Calculated properties

Within RPBE, the (101) surface of SmNiSb2 (space group P4/nmm) is found to have a DFT-RPBE adsorption energy E$_{ad}$ of molecularly adsorbed CO of -1.23 eV.
Within r2SCAN+U+rVV10, the (1$\bar{2}$1) face of Cu$_9$O$_{10}$ (space group P$\bar{1}$, no. 2) is found to have a valence band maximum below the vacuum level of 5.86 eV.
Within DFT (r2SCAN), the (01$\bar{1}$1) face of TlAlTeO$_6$ (space group P321, no. 150) (remark: may be polar) is found to have an E$_{surf}$ of 1.15 J/m2.
LiCa$_4$B$_3$N$_6$ (space group Im$\bar{3}$m, no. 229) was studied in an estimate of Ce³⁺'s light (PBEsol ΔSCF and a learned potential's force constants), where its predicted Stokes shift ΔS of the Ce³⁺ activator equals 0.29 eV and its estimated FWHM of each of the two Ce³⁺ emission bands at 300 K equals 228 meV.
Within hybrid DFT (HSE06), ordered CoGa$_{0.5}$Al$_{0.5}$ (space group Fm$\bar{3}$m, no. 225) is found to have a calculated electronic band gap of 0.00 eV.
Within DFT (r2SCAN), Hf$_6$Pd$_4$Pt$_3$Ge$_4$As$_3$ (space group R3, no. 146) is found to have a cell volume per atom of 19.8 Å^3/atom.
Within DFT (r2SCAN), YRhO$_3$ (space group R$\bar{3}$, no. 148) is found to have a theoretical density of 6.38 g cm⁻³ and a crystal binding energy relative to isolated atoms of 5.89 eV atom⁻¹.
Within DFT (r2SCAN), B$_6$O$_3$N$_4$ (space group P31m, no. 157) is found to have a high-frequency dielectric constant ε$_∞$ (r2SCAN) of 3.24.
KNdW$_2$O$_8$ (potassium neodymium double tungstate) (space group I$\bar{4}$, no. 82) was studied in DFT (r2SCAN) (remark: 4f moments left out), where its magnetic moment equals 0.00 μB/atom.
Within r2SCAN+rVV10, Ca4GeTeSeS3 (space group P4/nmm) is found to have a magnetic moment of 0.00 μB/atom.
In experiments on SrWO4 (I41/a), the formation enthalpy is -1639 kJ/mol (298 K, Barin's thermochemical tables). scheelite SrWO4 (space group I41/a) was studied in hybrid DFT (HSE06), where its E$_{form}$ equals -2.69 eV atom⁻¹.
Within r2SCAN+rVV10, the (010) face of GdSc$_{23}$Te$_{12}$Se$_{24}$ (space group Pmm2, no. 25) is found to have an E$_{surf}$ of 0.51 J/m2.
Within DFT (r2SCAN), the (101) surface of Be2GaGeSiN5 (space group C222) is found to have an E$_{surf}$ of 2.34 J/m2.
Within r2SCAN+rVV10, LuBiO4 (space group Cmmm) is found to have a bulk modulus B$_0$ of 163 GPa.
The (0001) face of Ga$_2$S$_3$ (digallium trisulfide) (space group P321, no. 150) was studied in r2SCAN+rVV10, where its E$_{surf}$ equals 0.11 J/m2.
Within DFT (r2SCAN), the (10-110) surface of Zr5C3N2 (space group R-3m) is found to have an adsorption energy of the undissociated NH$_3$ molecule with the r²SCAN meta-GGA of -0.84 eV.